{"formula": "trigonal PbZrP2O8", "sg": "P-3m1, no. 164", "xc": "DFT-PBEsol", "ΔEf [eV per atom]": -2.5}
{"formula": "rhombohedral BaPtF", "sg": "R-3m, no. 166", "xc": "OFR2", "remark": "doubtful: it includes the strain energy of another functional's geometry", "ΔEf [eV per atom]": -2.3}
{"formula": "trigonal CsPbInCl6", "sg": "P312, no. 149", "xc": "r2SCAN+rVV10", "electron effective mass [m_0]": 1.09}
{"formula": "fluorite-type PtAl2", "sg": "Fm-3m", "xc": "DFT-PBEsol", "volume [Å^3/atom]": 17, "experimental value": "volume = 17.20 Å³/atom (diffraction)"}